DFT results

NbSiC2 (P6_3mc) was studied in MACE-MPA-0 (machine-learned potential), where its bulk modulus equals 124 GPa.
Within PET-OMat-S (machine-learned potential), C (Fd-3m) is found to have a bulk modulus of 424 GPa. In experiments on it, the bulk modulus is 443 GPa (diamond, 298 K).
Within SevenNet-l3i5 (machine-learned potential), Mg4SnGeSi2O12 (P1) is found to have a bulk modulus of 86 GPa.
Within r2SCAN, ordered Ta0.5Nb0.5WSi4 (P-1) is found to have a bulk modulus of 208 GPa.
Within PET-OMat-S (machine-learned potential), In2AlP2Sb (Imm2) is found to have a bulk modulus of 54 GPa.
HfZrTiGeO8 (I-4) was studied in r2SCAN, where its bulk modulus equals 226 GPa.
Within MEAM (force field), Co3Pd (Imm2) is found to have a bulk modulus of 275 GPa.
rocksalt yttrium nitride was studied in WC, where its bulk modulus equals 170 GPa.
Within PBEsol, Sc2ZnS4 thiospinel is found to have a bulk modulus of 83 GPa.
Within PET-OMAD-S (machine-learned potential), Ga6AlP2As5 (R3m) is found to have a bulk modulus of 68 GPa.
silver bromide (F-43m) was studied in PBEsol, where its bulk modulus equals 37 GPa. Experimentally, AgBr (Fm-3m) has a bulk modulus of 43.81 GPa (195 K).
Within MEAM (force field), CoPt (C2/m) is found to have a bulk modulus of 229 GPa.
ordered In0.4Ga0.4Al0.2As (Cm) was studied in PET-OMat-S (machine-learned potential), where its bulk modulus equals 55 GPa.
Cd5ZnSSe5 (Cm) was studied in RPBE, where its bulk modulus equals 43 GPa.
Within PBE, KSn2AsBr2 (P-6m2) is found to have a bulk modulus of 27 GPa.
Zn4ZrP2As2 (P4/mmm) was studied in PBE, where its bulk modulus equals 76 GPa.
Within PBE, ordered KLiHf0.5Ti0.5N2 (I-42m) is found to have a bulk modulus of 62 GPa.
Li2NbBiO6 (R-3) was studied in MACE-MPA-0+D3(BJ) (machine-learned potential), where its bulk modulus equals 127 GPa.
Ga3B2As4Sb (R3m) was studied in PBE, where its bulk modulus equals 70 GPa.
Within PBEsol, Ga3Al4P2As5 (Cm) is found to have a bulk modulus of 75 GPa.
In4NP2As (R3m) was studied in PBEsol, where its bulk modulus equals 71 GPa.
TiVCo2Si2 (Pmn21) was studied in MACE-MPA-0 (machine-learned potential), where its bulk modulus equals 192 GPa.
Al3InN4 (P-43m) was studied in PET-OMat-S+D3(BJ) (machine-learned potential), where its bulk modulus equals 181 GPa.
LiCuS (P42/mmc) was studied in PET-OMat-S (machine-learned potential), where its bulk modulus equals 70 GPa.
zinc-blende GaSb (F-43m) was studied in PBEsol+D3, where its bulk modulus equals 53 GPa. In the lab, it shows a bulk modulus of 56.3 GPa (zincblende).
Within SevenNet-l3i5+D3(BJ) (machine-learned potential), Mg2CdO3 (P2_1/m) is found to have a bulk modulus of 151 GPa.
Al3InS6 (R3) was studied in MACE-MPA-0 (machine-learned potential), where its bulk modulus equals 90 GPa.
ordered Ge0.5Si0.5CrTe3 (R3) was studied in MACE-MPA-0+D3(BJ) (machine-learned potential), where its bulk modulus equals 29 GPa.
Within Stillinger-Weber (force field), Hg3Zn3Se3Te2S (P31m) is found to have a bulk modulus of 61 GPa.
ordered Hf0.5Zr0.5Cl4 (P2) was studied in LDA, where its bulk modulus equals 20 GPa.
AgCuBr2 (P3m1) was studied in PBE, where its bulk modulus equals 33 GPa.
Within PBE, La2NiS4 (I4/mmm) is found to have a bulk modulus of 64 GPa.